{"compound": "Mn₂CoFe₃", "space_group": "P4/mmm, #123", "system": "at 10 GPa", "method": "BEEF-vdW", "remark": "doubtful", "mean atomic volume [A^3/atom]": 11}
{"compound": "Pb7S5Se2", "space_group": "R3m", "method": "PBEsol", "formation energy [eV atom⁻¹]": -0.4}
{"compound": "RuHf₂", "space_group": "I4/mmm, #139", "method": "PBEsol", "bulk resistivity at room temperature [μΩ·cm]": 23}
{"compound": "ordered MnS₀.₂₅Te₀.₇₅", "space_group": "R3m, #160", "system": "cell parameters taken from Zn₄STe₃", "method": "LDA", "calculated band gap [eV]": 0.0}
{"compound": "SnSi5", "space_group": "Imm2", "method": "WC", "remark": "doubtful: it includes the strain energy of another functional's geometry", "formation energy [eV atom⁻¹]": 0.1}
{"compound": "Li2TaNb5O16", "space_group": "P1", "method": "SevenNet-0 (machine-learned potential)", "mean atomic volume [A^3/atom]": 12}
{"compound": "ordered W₀.₅Mo₀.₅Rh", "space_group": "P4/mmm, #123", "method": "HSE06", "remark": "without LO-TO splitting", "highest-frequency Γ mode without LO–TO splitting [cm^-1]": 229}
{"compound": "IrPt2Al2", "space_group": "C2/m", "method": "r²SCAN", "mean atomic volume [A^3/atom]": 15}
{"compound": "Ti6Mo2Cu3Ni", "space_group": "I4mm", "method": "r²SCAN", "mass density [g/cm^3]": 6.882, "average nearest-neighbor distance ⟨dNN⟩ [Å]": 2.635, "a-axis length [Å]": 4.444, "lattice constant c [Å]": 17.80, "mean nearest-neighbour (NN) distance of copper for a coordination number of 14 [Å]": 2.847, "mean nearest-neighbour (NN) distance of nickel for a coordination number of 14 [Å]": 2.839}
{"compound": "PbCoRuO₆", "space_group": "P312, #149", "system": "at 2 GPa", "method": "r²SCAN", "a-axis length [Å]": 5.021, "lattice constant c [Å]": 4.774, "mass density [g/cm^3]": 7.378, "average nearest-neighbor distance ⟨dNN⟩ [Å]": 1.916, "distance from cobalt to the closest atom in its first coordination shell [Å]": 1.857, "first-shell Co bond distance (max.) [Å]": 1.857}
{"compound": "K2YO6I", "space_group": "Fm-3m", "method": "BLYP", "total (electronic + ionic) dielectric constant": 16}
{"compound": "PtSb2", "space_group": "Fm-3m", "method": "HSE06", "mean atomic volume [A^3/atom]": 24, "measured": "PtSb2 (Pa-3): volume 22.28 Å³/atom (diffraction)"}
{"compound": "Al2CS", "space_group": "P-4m2", "method": "LDA", "hole effective mass (harmonic mean over directions) [m_e]": 0.457, "modulus of rigidity (Hill average) [GPa]": 69.32, "VRH Young's modulus [GPa]": 174.6, "c11 [GPa]": 256.3, "c12 [GPa]": 25.94}
{"compound": "Cd₇S₄Te₃", "space_group": "Imm2, #44", "method": "PET-MAD-S 1.6 (machine-learned potential)", "Debye temperature (elastic) [K]": 179.4}
{"compound": "Bi₂InBaLi", "space_group": "I-4m2, #119", "method": "PBEsol", "mean atomic volume [A^3/atom]": 31}
{"compound": "SnIn", "space_group": "I4₁/amd, #141", "method": "r2SCAN+D3(BJ)-ATM", "calculated band gap [eV]": 0.0, "measured": "SnIn (phase not stated): band gap 0 eV (a metal, no gap)"}
{"compound": "NiRhP", "space_group": "F-43m, #216", "method": "SOGGA", "electronic DOS in a window of about ±0.2 eV centered on the Fermi energy [states/eV per atom]": 0.513, "mean Fermi speed [10⁵ m/s]": 4.616, "modulus of rigidity (Hill average) [GPa]": 71.88, "VRH Young's modulus [GPa]": 195.9, "c11 [GPa]": 347.8, "c12 [GPa]": 183.1}
{"compound": "ordered ZnS₀.₂₅Se₀.₇₅", "space_group": "P3m1, #156", "method": "HSE06", "calculated band gap [eV]": 2.4}
{"compound": "Al₄CdAs₄S", "space_group": "R3m, #160", "method": "PBEsol", "calculated smallest valence-to-conduction band gap at the same k-point [eV]": 1.445}
{"compound": "MoTa2W3", "space_group": "P4/mmm", "method": "HSE06", "electronic DOS in a window of about ±0.2 eV centered on the Fermi energy [states/eV per atom]": 0.384}
{"compound": "SnCu₂Zr", "space_group": "Fm-3m, #225", "method": "r²SCAN", "mass density [g/cm^3]": 8.513, "average nearest-neighbor distance ⟨dNN⟩ [Å]": 2.774, "a-axis length [Å]": 6.407, "average of the 8 shortest interatomic distances from the Sn site [Å]": 2.774}
{"compound": "ZrTiZnGa", "space_group": "I-4m2", "method": "PET-MAD-S 1.6 (machine-learned potential)", "incompressibility [GPa]": 105}
{"compound": "BiEr₂Te", "space_group": "R-3m, #166", "system": "at 1.5 GPa", "method": "PBEsol", "relative volume change [%]": -3.131}
{"compound": "Pt₂LaSrSb₂", "space_group": "P-3m1, #164", "method": "SevenNet-l3i5 (machine-learned potential)", "lowest ω_opt(Γ) (< 0 if imaginary) [cm^-1]": 39.21}
{"compound": "MgPb2I6", "space_group": "C2/m", "method": "r2SCAN+D3(BJ)", "calculated smallest valence-to-conduction band gap at the same k-point [eV]": 3.073}
{"compound": "SnO2", "space_group": "I4/m", "method": "HSE06", "lowest ω_opt(Γ) (< 0 if imaginary) [cm^-1]": 89.35}
{"compound": "Ti4AlSnC2", "space_group": "P-6m2", "method": "r2SCAN+SOC", "mean atomic volume [A^3/atom]": 14}
{"compound": "Ir₇PdSi₄", "space_group": "I-42m, #121", "method": "PBEsol", "mean atomic volume [A^3/atom]": 15}
{"compound": "Cd₂OTe", "space_group": "I-42d, #122", "system": "(001) plane strained biaxially by +1.5%", "method": "PET-OMat-S (machine-learned potential)", "lowest ω_opt(Γ) (< 0 if imaginary) [cm^-1]": 39.08}
{"compound": "Hf₂PSe₂", "space_group": "R-3m, #166", "method": "optB88-vdW", "mean atomic volume [A^3/atom]": 22}
{"compound": "Zn₄Cu₃Au", "space_group": "P4/mmm, #123", "system": "sheared by +3% between the [100] and [001] axes", "method": "PET-OMat-S (machine-learned potential)", "lowest ω_opt(Γ) (< 0 if imaginary) [cm^-1]": 72.64}
{"compound": "ScRbC₂S₄O₂", "space_group": "P-1, #2", "method": "mBEEF", "remark": "doubtful: it includes the strain energy of another functional's geometry", "enthalpy of mixing ΔH_mix from the R-3 end members RbScC₂O₆ and RbScC₂S₆ [meV per atom]": 5.939}